Computed values

lead selenate in I41/a by HSE06 -> theoretical smallest direct band-gap energy Eg,dir 4.67 eV, theoretical fundamental gap including spin–orbit effects 4.19 eV, theoretical direct gap Eg,dir with spin-orbit coupling included 4.37 eV [measured: PbSeO4 (P21/c): band gap = 4.3 eV (powder, diffuse reflectance)]
MgTeO3 in Pnma by HSE06 -> theoretical smallest direct band-gap energy Eg,dir 4.79 eV, theoretical fundamental gap including spin–orbit effects 4.72 eV, theoretical direct gap Eg,dir with spin-orbit coupling included 4.76 eV
Rb2La2TiS6 in C2/m by HSE06 -> theoretical smallest direct band-gap energy Eg,dir 2.64 eV, theoretical fundamental gap including spin–orbit effects 2.51 eV
Tm2Si2O7 in P-1 by HSE06 (remark: 4f levels left out) -> theoretical smallest direct band-gap energy Eg,dir 6.65 eV
Ba3CoO4 in C2/c by HSE06 -> theoretical smallest direct band-gap energy Eg,dir 3.49 eV
Rb2Ba3Br8 in C2/m by HSE06 -> theoretical smallest direct band-gap energy Eg,dir 5.70 eV, theoretical fundamental gap including spin–orbit effects 5.59 eV
Cs3Ba2US6 in C2/m by r²SCAN+rVV10 -> theoretical smallest direct band-gap energy Eg,dir 1.43 eV, theoretical fundamental gap including spin–orbit effects 1.21 eV
AgSc(SeO4)2 in R-3 by HSE06 -> theoretical smallest direct band-gap energy Eg,dir 4.84 eV, theoretical fundamental gap including spin–orbit effects 4.56 eV
Sr3B6O11(OH)2 in P-1 by r²SCAN -> theoretical smallest direct band-gap energy Eg,dir 5.74 eV
C4H14N2O10Te2V2 in P-1 by HSE06 -> theoretical smallest direct band-gap energy Eg,dir 4.24 eV, theoretical fundamental gap including spin–orbit effects 4.17 eV
AgIrF5 in C2/c by HSE06 -> theoretical smallest direct band-gap energy Eg,dir 2.07 eV
Tl2NiPd3Se6 in P-3m1 by r²SCAN -> theoretical smallest direct band-gap energy Eg,dir 0.31 eV, theoretical fundamental gap including spin–orbit effects 0.24 eV
PrH2I in R-3m by HSE06 (remark: 4f levels left out) -> theoretical smallest direct band-gap energy Eg,dir 2.69 eV, theoretical fundamental gap including spin–orbit effects 2.39 eV, theoretical direct gap Eg,dir with spin-orbit coupling included 2.64 eV
K2PdBrF3 in Amm2 by HSE06 -> theoretical smallest direct band-gap energy Eg,dir 2.58 eV, theoretical fundamental gap including spin–orbit effects 2.55 eV
CuInTiSe2S in Cmcm by HSE06 -> theoretical smallest direct band-gap energy Eg,dir 0.16 eV, theoretical fundamental gap including spin–orbit effects 0.15 eV, theoretical direct gap Eg,dir with spin-orbit coupling included 0.15 eV
palladium pyrophosphate in C2/c by GW (G0W0 from r²SCAN) -> theoretical smallest direct band-gap energy Eg,dir 3.03 eV, renormalisation factor Z at the valence-band maximum 0.68, Z factor at the conduction band edge 0.71, theoretical fundamental gap including spin–orbit effects 2.93 eV, theoretical direct gap Eg,dir with spin-orbit coupling included 2.99 eV
Ba2(C3O3N3)(OCN) in P-1 by HSE06 -> theoretical smallest direct band-gap energy Eg,dir 5.77 eV, theoretical fundamental gap including spin–orbit effects 5.74 eV
CsNa2CeBr6 in R3 by HSE06 -> theoretical smallest direct band-gap energy Eg,dir 4.83 eV
(HBr)(Br2) in P-1 by HSE06 -> theoretical smallest direct band-gap energy Eg,dir 2.80 eV, theoretical fundamental gap including spin–orbit effects 2.60 eV
Ag2CO2Br2 in C2/m by r²SCAN+rVV10 -> theoretical smallest direct band-gap energy Eg,dir 2.08 eV
C18H12N6NiS4 in P-1 by HSE06 -> theoretical smallest direct band-gap energy Eg,dir 2.12 eV, theoretical fundamental gap including spin–orbit effects 2.09 eV
C10H8N2O7P2Sn3 in P-1 by HSE06 -> theoretical smallest direct band-gap energy Eg,dir 2.86 eV, theoretical fundamental gap including spin–orbit effects 2.69 eV, theoretical direct gap Eg,dir with spin-orbit coupling included 2.86 eV
C9H11AlO2Se in P-1 by HSE06 -> theoretical smallest direct band-gap energy Eg,dir 4.81 eV, theoretical fundamental gap including spin–orbit effects 4.72 eV
Zn3MnSe4 in I-42m by HSE06 -> theoretical smallest direct band-gap energy Eg,dir 2.49 eV